Calculated properties

With r2SCAN meta-GGA, we obtain for AgCu2S4Sb in No. 121 a V/N of 20.8 Å3/atom.
With r2SCAN meta-GGA, we obtain for a random alloy of Ca0.25Sc0.75Cu2Si2 in I4/mmm a V/N of 14.9 Å3/atom.
With r2SCAN meta-GGA, we obtain for a random alloy of Ge0.619Si0.381O2 in P42/mnm a V/N of 8.7 Å3/atom.
Calculations on a random mixed crystal of Sn0.5Y0.5MgCu4 in No. 216 with r2SCAN meta-GGA yield a V/N of 14.9 Å3/atom.
With r2SCAN meta-GGA, we obtain for a random mixed crystal of ScTa0.35Nb0.65O4 in No. 13 a V/N of 11.6 Å3/atom.
Calculations on Si3Ti5 in No. 193 with r2SCAN meta-GGA yield a V/N of 15.3 Å3/atom. As measured, it has a volume of 15.57 Å³/atom (diffraction).
Calculations on EuCuGa3 in I4mm with r2SCAN meta-GGA yield a V/N of 18.7 Å3/atom. Experiment gives it a volume of 19.39 Å³/atom (293 K, diffraction).
With r2SCAN+rVV10, we obtain for a random mixed crystal of Mo0.35Pt0.65Se2 in No. 164 a V/N of 21.9 Å3/atom.
With r2SCAN meta-GGA, we obtain for a random mixed crystal of Co0.083Ga1.917O3 in No. 12 a V/N of 10.4 Å3/atom.
With r2SCAN meta-GGA, we obtain for TiTa2O6 in P42/mnm a V/N of 11.6 Å3/atom.
With r2SCAN meta-GGA, we obtain for Ni2VGa in Fm-3m a V/N of 11.8 Å3/atom. In the lab, it shows a volume of 12.23 Å³/atom (diffraction).
With r2SCAN meta-GGA, we obtain for a random mixed crystal of Cu0.2Ag1.8ZnSnS4 in No. 121 a V/N of 22.6 Å3/atom.
Calculations on a random mixed crystal of ZnSe0.889Te0.111 in No. 216 with r2SCAN+rVV10 yield a V/N of 23.0 Å3/atom.
With r2SCAN meta-GGA, we obtain for Ti3GeC2 in P63/mmc a V/N of 12.3 Å3/atom.
With r2SCAN+rVV10, we obtain for NbP2S6 in No. 1 a V/N of 22.2 Å3/atom.
With r2SCAN meta-GGA, we obtain for a random mixed crystal of Mg0.25La0.75CoGe in No. 129 a V/N of 19.9 Å3/atom.
With r2SCAN+rVV10, we obtain for BaSe2 in I41/amd a V/N of 32.9 Å3/atom. In experiments on BaSe2 (C2/c), the volume is 33.10 Å³/atom (diffraction).
Calculations on double perovskite NiO6ReSr2 with r2SCAN meta-GGA yield a V/N of 12.1 Å3/atom. Experiment gives it a volume of 12.17 Å³/atom (diffraction).
With r2SCAN meta-GGA, we obtain for Ca4H12Rh3 in No. 229 a V/N of 10.1 Å3/atom.
With r2SCAN+U, we obtain for a random mixed crystal of Sr3Fe3Nb0.2Sb0.8Si2O14 in No. 150 a V/N of 13.5 Å3/atom.
Calculations on a random mixed crystal of NbCr0.5Ni0.5P in No. 62 with r2SCAN meta-GGA yield a V/N of 13.2 Å3/atom.
With r2SCAN meta-GGA, we obtain for a random mixed crystal of Fe2Mn0.5V0.5Al in No. 107 a V/N of 12.2 Å3/atom.
Calculations on CsMoH2Br8 in P-1 with r2SCAN+U+rVV10 yield a V/N of 28.4 Å3/atom.
Calculations on Bi4Si3O12 in I-43d with r2SCAN meta-GGA yield a V/N of 14.4 Å3/atom. Experiment gives it a volume of 14.28 Å³/atom (diffraction).